Computed values

Task: estimate the DFT-LDA result for trigonal Hf3SnSe7Te [P3m1, no. 156] (+1.6% equibiaxial strain in (0001)) (remark: doubtful: the average over energy may be far from the value at the Fermi level itself, and can even change the other way).
Answer: DOS within ~0.4 eV of EF 0.166 states/eV per atom

Task: estimate the hybrid DFT (HSE06) result for orthorhombic BeHgMgS3 [Imm2, no. 44].
Answer: calculated smallest direct gap 2.583 eV and median optical transition energy 7.378 eV

Task: estimate the PBEsol+D3(BJ) result for triclinic C10H8BCl2N2 [P-1, no. 2] (remark: doubtful: it includes the strain energy of another functional's geometry).
Answer: heat of formation -0.19 eV per atom

Q: What does DFT (r2SCAN) give for tetragonal BaCuZnGe2 [I-4m2, no. 119]?
A: The incompressibility is 66 GPa.

Q: What does DFT (r2SCAN) give for cubic LaMn3O4 [Pm-3n, no. 223]?
A: The DOS within ~0.4 eV of EF is 0.332 states/eV per atom, the electron spin polarization in an energy window around EF is 18.24 % and the largest atomic spin magnetic moment is 3.719 μ_B.

Q: What does DFT-LDA give for hexagonal CaAuAs [P-6m2, no. 187] (remark: without LO-TO splitting)?
A: The highest optical phonon frequency at Γ is 208 cm-1.

Task: estimate the SOGGA result for Ti5Mo4Ir [P4/mmm].
Answer: DOS within ~0.2 eV of EF 1.228 states/eV per atom

Task: estimate the DFT (PBEsol) result for KNaTa2O6 [Amm2] (-1.5% biaxial strain in the (100) plane).
Answer: V/N 12.2 Å3/atom

Q: What does DFT (PBEsol) give for AuNiAl2 [P3m1]?
A: The density is 8.772 g/cm³, the average nearest-neighbor distance is 2.536 Å, the a-axis lattice constant is 2.863 Å, the c lattice constant is 8.258 Å and the average distance from the Al site to the atoms in its nearest-neighbour shell is 2.722 Å.

Task: estimate the DFT (r2SCAN) result for AuGa [Pnma].
Answer: heat of formation -0.22 eV per atom

Task: estimate the revPBE0 result for AgH4C2N3Te2 [P21/c].
Answer: calculated smallest direct gap 4.032 eV

Q: What does MS-B86bl give for HfZn3AlGa2 [P1] (remark: doubtful: it includes the strain energy of another functional's geometry)?
A: The ΔE relative to the C2/m ordered structure (67% unlike pairs) is 1.850 meV per atom.

Task: estimate the PET-OMAD-S (machine-learned potential) result for monoclinic Cd2TaN3 [C2/m, no. 12] (uniaxial strain ε = +1.6% along [100]).
Answer: V/N 12.4 Å3/atom

Task: estimate the hybrid DFT (HSE06) result for monoclinic ordered Cd2Ge0.5Si0.5O4 [P2/m, no. 10] (+2.4% equibiaxial strain in (010)).
Answer: a-axis lattice constant 5.596 Å, lattice parameter b 2.932 Å, c lattice constant 9.872 Å, density 6.954 g/cm³, average nearest-neighbor distance 2.001 Å and shortest Si–X distance (X in the first shell) 1.772 Å

Task: estimate the PET-OMAD-S (machine-learned potential) result for Y4SnGeSe2 [P2/m].
Answer: heat of formation -1.38 eV per atom

Task: estimate the DFT (r2SCAN) result for rhombohedral KBiSSe [R3m, no. 160] (R3m configuration, 50% heteroatomic pairs).
Answer: calculated band gap 1.59 eV

Task: estimate the SevenNet-l3i5 (machine-learned potential) result for Cu7Au2 [P-31m].
Answer: V/N 13.4 Å3/atom

As measured, GeS2 (phase not stated) has a band gap of 3.4 eV.
Q: What does B3PW91 give for tetragonal germanium disulfide [P42/nmc, no. 137]?
A: The calculated band gap is 2.37 eV.

Q: What does DFT-LDA give for monoclinic Ge2BiSc3Te8 [Pm, no. 6] (uniaxial strain ∥ [010]: +1.5%, transverse dimensions constant)?
A: The calculated band gap is 0.00 eV.

Q: What does DD-r2SCANH give for BaAl2PbO6 [R-3]?
A: The calculated band gap is 5.53 eV.

Q: What does DFT (PBEsol) give for rhombohedral TaPd2Au [R-3m, no. 166]?
A: The incompressibility is 191 GPa.

Task: estimate the DFT (r2SCAN) result for monoclinic TaMoCo5Pt [C2, no. 5] (remark: doubtful).
Answer: energy difference ΔE with respect to the Amm2 ordered configuration 0.314 meV per atom

Q: What does PET-OMAD-S (machine-learned potential) give for hexagonal HfTaAl [P63/mmc, no. 194]?
A: The elastic stiffness coefficient c44 is 47.46 GPa, the νH is 0.305, the isotropic aggregate VP is 4.261 km/s, the polycrystalline transverse sound velocity is 2.256 km/s and the ΘD (elastic) is 286.6 K.

In experiments on C5H10N2NiO8 (P-1), the volume is 9.37 Å³/atom (200 K, diffraction).
Q: What does rVV10 give for triclinic C5H10N2NiO8 [P-1, no. 2]?
A: The V/N is 9.3 Å3/atom.

Task: estimate the DFT (r2SCAN) result for tetragonal CrPd4Au3 [I4/mmm, no. 139] (spins antiparallel between neighbouring (110) planes).
Answer: DOS within ~0.4 eV of EF 0.711 states/eV per atom and largest atomic spin magnetic moment 3.522 μ_B

Task: estimate the hybrid DFT (HSE06) result for rhombohedral Na2AgTlF6 [R3, no. 146] (-1% equibiaxial strain in (11-20)).
Answer: calculated band gap 2.93 eV

Q: What does GFN1-xTB (tight binding) give for rhombohedral niobium disulfide [R-3m, no. 166]?
A: The V/N is 16.1 Å3/atom.

Q: What does DFT (r2SCAN) give for orthorhombic manganese selenide [Cmcm, no. 63] (keeping the TiSe lattice)?
A: The magnetic moment is 2.40 μB per atom.

Task: estimate the SCAN result for MgCd5S4Te2 [P3m1].
Answer: calculated smallest direct gap 0.244 eV

Q: What does DFT (r2SCAN) give for tetragonal Ba2TaO4 [I4/mmm, no. 139] (uniaxial strain ε = -1.6% along [001])?
A: The mean lateral strain ε_lat is 0.356 %.

Q: What does rVV10 give for triclinic C7H5NO5 [P-1, no. 2] (+1.6% biaxial strain in (100), no Poisson relaxation) (remark: doubtful)?
A: The average electron effective mass is 3.68 mₑ.

Q: What does DFT (PBEsol) give for trigonal Ti3Si5C8 [P3m1, no. 156] (+2% equibiaxial strain in (11-20))?
A: The calculated band gap is 0.62 eV.